Formula & Space group & Case & Method & Remark & Result & observed \\
\hline
TlBiGe2N4 & I-4 & - & DFT-PBEsol & - & calculated band gap E$_g$ 0.00 eV & - \\
HfSc$_2$SiO$_7$ & Cm, no. 8 & - & HSEsol & - & calculated band gap E$_g$ 6.44 eV & - \\
BeCdSeTe & P3m1, no. 156 & - & PET-OMAD-S (machine-learned potential) & without LO-TO splitting & maximum zone-center phonon frequency (no LO-TO splitting) 454 cm^-1 & - \\
indium scandium sulfide InScS$_3$ & P6$_3$/mmc, no. 194 & - & PBE0 & - & calculated direct gap E$_g$,dir 2.540 eV & - \\
ordered PbS$_{0.75}$Se$_{0.25}$ & R$\bar{3}$m, no. 166 & -1.6% uniaxial strain along [0001] & DFT-PBE & - & calculated direct gap E$_g$,dir 0.435 eV & - \\
Hf2Ti3N5 & R-3m & - & DFT-r2SCAN & - & calculated band gap E$_g$ 0.00 eV & - \\
Bi$_2$Te$_2$Se & - & sheet, -0.75% biaxial strain in its plane & HSE06@PBE & - & VBM depth below vacuum 5.40 eV & - \\
SbNbP2Cl2 & P-6m2 & at 1 GPa & DFT (LDA) & - & calculated band gap E$_g$ 0.00 eV & - \\
CrWSiN & Pmm2, no. 25 & - & DFT (LDA) & - & formation enthalpy -0.39 eV per atom & - \\
IrNi$_2$PtGe$_2$Si$_2$ & Pm, no. 6 & - & rSCAN & - & average DOS within approximately ±0.2 eV of the Fermi level 0.240 states/eV per atom & - \\
barium calcium chromium oxide BaCaCr$_4$O$_8$ & Cmc2$_1$, no. 36 & - & DFT-r2SCAN & - & largest local spin magnetic moment μ$_{spin}$ 2.820 μ_B & - \\
intermetallic TaRuCoAl & P4mm, no. 99 & - & PET-OMat-S (machine-learned potential) & - & bulk modulus K 200 GPa & - \\
ordered In$_{0.2}$Ga$_{0.8}$N & I$\bar{4}$, no. 82 & - & DFT-PBEsol & - & calculated band gap E$_g$ 1.15 eV & In0.2Ga0.8N (alloy, P63mc): band gap 2.66 eV (film, 45 nm, band-edge photoluminescence peak) \\
barium zinc hydride Ba$_2$ZnH$_6$ & I4/mmm, no. 139 & - & PET-MAD-S 1.6 (machine-learned potential) & - & bulk modulus K 37 GPa & - \\
B2 PdTi & - & - & DFT (LDA) & - & average DOS within approximately ±0.2 eV of the Fermi level 1.559 states/eV per atom; avg. Fermi velocity v$_F$ 3.571 10⁵ m/s & - \\
TiGeSi & F222, no. 22 & -1.5% uniaxial strain along [001] & DFT-PBE & - & longest Si–X distance (X = first-shell neighbor) 2.856 angstrom; mean ε$_{trans}$ 0.286 % & - \\
NiPtGeSi & P2$_1$/m, no. 11 & - & DFT-PBE & - & volume 14.6 Å³ per atom & - \\
H$_4$CoO$_2$Cl$_2$ & Immm, no. 71 & - & DFT-PBE & - & net spin moment 0.33 Bohr magnetons per atom & H4CoO2Cl2 (C2/m): saturation moment per atom 0.3333 μB (in a saturating field, 4 K, magnetization) \\
HfSSe & P-3m1 & P-3m1 order with 38% unlike pairs & PBE+D3(BJ) & - & energy relative to the P3m1 ordering with 25% unlike pairs 0.275 meV atom⁻¹ & - \\
Ge2Sc2Te5 & P3m1 & - & DFT (LDA) & doubtful: it includes the strain energy of another functional's geometry & energy relative to the P$\bar{3}$m1 ordering with 29% unlike pairs -8.377 meV atom⁻¹ & - \\
CdGe$_2$SiTe$_5$ & P3m1, no. 156 & -0.8% biaxial strain in the (0001) plane & DFT-PBE & - & average DOS within approximately ±0.2 eV of the Fermi level 0.572 states/eV per atom & - \\
tin phosphide SnP & I4mm, no. 107 & -3% biaxial strain in the (001) plane & PET-MAD-S 1.6 (machine-learned potential) & - & volume 21.4 Å³ per atom & - \\
cubic perovskite TaSrO$_3$ & - & - & DFT-PBEsol & - & unit-cell parameter a 4.023 angstrom; ρ$_{calc}$ 8.075 g cm⁻³; average nearest-neighbor distance ⟨d$_{NN}$⟩ 2.178 angstrom & TaSrO3 (Pm-3m): a = 4.05 Å (film, 74 nm, FFT of cross-sectional TEM image) \\
lanthanum tantalum oxide LaTaO$_4$ & P$\bar{4}$m2, no. 115 & on the lattice of YTaO4 & HSE06@PBE & - & calculated band gap E$_g$ 3.59 eV & - \\